Computed values

formula, symmetry, system, observed, functional, volume [Å³/atom]
antifluorite lithium oxide, -, at 3 GPa, Li2O (Fm-3m) at ambient pressure: volume = 8.19 Å³/atom (diffraction), rigid-ion Morse (force field), 8.1
Sn2NiCo2S2, #12, "biaxial ε_∥ = -0.75%, (001) plane", -, DFT (PBE), 16.0